[HSE06@PBE] PdSr₂O₃ (Immm, No. 71): calculated min. direct gap = 2.299 eV
[r²SCAN] Al₂WTi₃ (P4/mmm, No. 123), molybdenum substituting for tungsten (MoW), 1 in 4: cell length a = 3.232 Å, length of lattice vector c = 9.240 Å, average of the 14 shortest interatomic distances from the doping site = 2.898 Å, ΔV_atom/V_atom = -0.022 %
[PBEsol] Ru2PtNiAl4 (P4mm): near-Fermi-level density of states (DOS, window half-width ≈ 0.2 eV) = 0.414 states/eV per atom, Hill shear modulus = 96.71 GPa, VRH-averaged elastic modulus E = 250.2 GPa, C11 = 286.4 GPa, C12 = 171.5 GPa, C13 = 138.0 GPa
[r²SCAN] BaEu2NiO5 (Immm), (100) surface, 3.8 Å film (remark: doubtful: the cell isn't fully relaxed): near-Fermi-level density of states (DOS, window half-width ≈ 0.2 eV) = 0.586 states/eV per atom, spin polarization around the Fermi energy = 100 %, largest local magnetic moment (spin contribution) = 6.224 μB
[LDA] CuLaS₂ (P2₁/c, No. 14), arsenic substituting for sulfur (AsS) (3-fold site), 1 in 16 (remark: doubtful): net spin magnetisation per cell = 0.000 μB, largest local magnetic moment (spin contribution) = 0.000 μB
[PBEsol] ZrTi4Co (P4/mmm), W substituting for Zr, 1 in 4: near-Fermi-level density of states (DOS, window half-width ≈ 0.4 eV) = 1.179 states/eV per atom, spin polarization around the Fermi energy = -0.34 %
[r²SCAN] Mo₂WTaC₄ (P3m1, No. 156), neutral carbon vacancy defect (VC) (next to 6 Mo), 32-atom cell: near-Fermi-level density of states (DOS, window half-width ≈ 0.4 eV) = 0.344 states/eV per atom
[PBEsol] (110) Zn₂AgY₃ surface (P4/mmm, No. 123), 7.5 Å film: calculated energy band gap = 0.00 eV
[LDA] Zr₃GeO₈ (I4̄2m, No. 121), neutral germanium on the zirconium site (GeZr) (4-fold site), 24-atom cell, from the pure elements (remark: doubtful: it includes the strain energy of another functional's geometry): E_form = 6.55 eV
[r²SCAN] Au8Cu7Mo (Fmmm), close pair (remark: doubtful): E_int of the pair (< 0 for attraction) = -1.558 eV
[PBEsol] (100) ZnNi₂Ca₂ surface (Immm, No. 71), 6.1 Å film: calculated energy band gap = 0.00 eV
[HSE06] Cu10Zn8InSn (I4/mmm): near-Fermi-level density of states (DOS, window half-width ≈ 0.4 eV) = 0.185 states/eV per atom
[r²SCAN] (110) SnPdBa surface (P2₁3, No. 198), 10.0 Å film: average nearest-neighbor distance = 2.785 Å, vertical distance between the film's topmost and bottommost nuclei = 8.971 Å, shortest interatomic distance = 2.562 Å
[rVV10] CuSiO3 (Pmma), Te substituting for Cu, 1 in 8 (remark: not the ground state): net spin magnetisation per cell = 5 μB, largest local magnetic moment (spin contribution) = 0.580 μB
[HSE06] (110) Al₄InCo₅ surface (P4/mmm, No. 123), 4.0 Å film (remark: doubtful: it includes the strain energy of another functional's geometry): specific surface energy = 1.39 J/m2
[PBEsol] TiPdCuIn (F-43m): enthalpy of formation = -0.39 eV atom⁻¹
[PBEsol] Ti2VAu (P42/mmc), Mn substituting for Ti, 1 in 16: ΔE_sub = 0.60 eV
[HSE06] La₂PTe (R3̄m, No. 166), sulfur substituting for tellurium (STe), 1 in 7: near-Fermi-level density of states (DOS, window half-width ≈ 0.4 eV) = 0.338 states/eV per atom
[SevenNet-0 (machine-learned potential)] Pd3Cu2 (P4/mmm): enthalpy of formation = -0.11 eV atom⁻¹
[HSE06] Ga₆In₂AsSb₇ (Cm, No. 8), neutral gallium vacancy defect (VGa) (site 5 of 6), 48-atom cell: calculated energy gap between occupied and unoccupied states = 0.000 eV
[r²SCAN] SnCa₆O₈ (Fm3̄m, No. 225), sulfur substituting for oxygen (SO) (6-fold site), 1 in 16: cell length a = 9.702 Å, average of the 6 shortest interatomic distances from the doping site = 2.566 Å, ΔV_atom/V_atom = 4.877 %
[HSE06] (101) Th₂Ge surface (I4/mcm, No. 140), 4.6 Å film: electron work function = 3.33 eV
[PBEsol+D3(BJ)] SiBiTe3, sheet: E_vac − E_CBM = 4.08 eV
[SCAN] Ta₂SrBaN₂O₄ (Cm, No. 8): calculated energy band gap = 0.88 eV [measured: Ta2SrBaN2O4 (alloy, Pm-3m): band gap 1.95 eV (diffuse reflectance)]